Calculated properties

1. Pt$_4$TlP$_6$ (C2/c): a learned potential, on a structure that the potential relaxed and DFT didn't equilibrium volume V$_0$ from ML force field relaxation only (no DFT relaxation) 16.68 Å³ per atom, E$_f$ (MLIP energy and geometry, not DFT-relaxed) -0.596 eV per atom, MLIP energy above competing phases (MLIP-relaxed structure, no DFT relaxation) 49 meV atom⁻¹
2. CsZr$_2$NbN$_4$ (P6$_3$/mmc): a learned potential, on a structure that the potential relaxed and DFT didn't equilibrium volume V$_0$ from ML force field relaxation only (no DFT relaxation) 13.87 Å³ per atom, E$_f$ (MLIP energy and geometry, not DFT-relaxed) -1.281 eV per atom, MLIP energy above competing phases (MLIP-relaxed structure, no DFT relaxation) 81 meV atom⁻¹
3. SrPd$_5$ (P4/mmm): a learned potential, on a structure that the potential relaxed and DFT didn't equilibrium volume V$_0$ from ML force field relaxation only (no DFT relaxation) 16.87 Å³ per atom, E$_f$ (MLIP energy and geometry, not DFT-relaxed) -0.221 eV per atom, MLIP energy above competing phases (MLIP-relaxed structure, no DFT relaxation) 137 meV atom⁻¹ [experiment: SrPd5 (P6/mmm): volume 18.37 Å³/atom (diffraction)]